Si7C (Pmm2) by r²SCAN => volume 17.3 Å³ per atom
BaPO3 (Fm-3m) by SevenNet-l3i5 (machine-learned potential) => volume 12.3 Å³ per atom
ordered GaTe0.5S0.5 (R3m) by r²SCAN => volume 22.1 Å³ per atom
Gd2YAg2Al intermetallic (I4mm) by GGA-PBEsol => volume 23.2 Å³ per atom
Nb5Cr intermetallic (Cmmm) by HSE => volume 16.8 Å³ per atom
Zn2SnSiAs4 (I-4) by GGA-PBEsol => volume 23.1 Å³ per atom
Bi2GeS (I-42d) by r²SCAN => volume 34.3 Å³ per atom
ZrIr2Zn intermetallic (Fm-3m) by LDA => volume 15.0 Å³ per atom
Rh2Sn3Si (Fmm2) by GGA-PBEsol => volume 18.0 Å³ per atom
ordered Zn0.5Hg0.5Se (Cmmm) by vdW-DF3-opt2 => volume 27.6 Å³ per atom
VF5 (P4/n), at 3 GPa by vdW-DF2 => volume 12.4 Å³ per atom [measured: VF5 (Pnma) at ambient pressure: volume 14.16 Å³/atom (diffraction)]
rhombohedral LaGaO3 (R-3c), +3.6% equibiaxial strain in (0001) by PET-OMat-S (machine-learned potential) => volume 12.8 Å³ per atom [measured: unstrained LaGaO3 (R-3c): volume 11.91 Å³/atom (diffraction)]
Cs2YScS4 (P-3m1) by MS-PBEl => volume 28.4 Å³ per atom
AlPS4 (P222) by r2SCAN+D3(BJ) => volume 25.0 Å³ per atom [measured: volume 23.99 Å³/atom (diffraction)]
Sr5Mg (P-62m) by r²SCAN => volume 49.3 Å³ per atom
gallium aluminum sulfide GaAlS3 (R32) by PET-OMAD-S (machine-learned potential) => volume 17.5 Å³ per atom
Al6N2P2SbAs (P1) by HSE => volume 17.8 Å³ per atom
TaNbCo2Si2 (P-4m2), +0.75% biaxial strain in the (001) plane by WC => volume 14.7 Å³ per atom
Ba2Sr2In3GaAl4 (I4mm) by HSE => volume 29.3 Å³ per atom
LaAgMgGa4 intermetallic (P4/mmm) by r2SCAN+rVV10 => volume 20.9 Å³ per atom
TaV3Nb2Ru2 intermetallic (Fmmm) by HSE => volume 14.8 Å³ per atom
Ga5PAs3Sb (R3m), under uniaxial strain of +2.25% in the [11-20] direction by GFN1-xTB (tight binding) => volume 24.9 Å³ per atom
BaPdAgZn intermetallic (R3m) by GGA-PBEsol => volume 23.9 Å³ per atom
EuMg2Au intermetallic (Cmcm) by MACE-MPA-0 (machine-learned potential) => volume 25.0 Å³ per atom
calcium iridium silicide Ca2Ir3Si (R-3m) by HISS => volume 17.0 Å³ per atom
NiAgCu2 intermetallic (P4mm) by r²SCAN => volume 12.6 Å³ per atom
lanthanum yttrium vanadium oxide LaYV2O8 (I-4m2) by r2SCAN+D3(BJ) => volume 14.1 Å³ per atom
KBrCl2 (R-3m) by PET-MAD-S 1.6 (machine-learned potential) => volume 40.2 Å³ per atom
β-TeO3 by optB88-vdW => volume 12.4 Å³ per atom [measured: volume 11.35 Å³/atom (diffraction)]
CaHg2 (Imma) by SG4 => volume 24.4 Å³ per atom
silver cadmium selenide Ag2CdSe4 (I41/a), P = 4 GPa by r²SCAN (remark: doubtful: the cell's symmetry or starting geometry may have kept it from a lower structure) => volume 21.7 Å³ per atom
MgZn3Se2Te2 (P3m1) by PBEsol+U+D3(BJ)+SOC => volume 25.5 Å³ per atom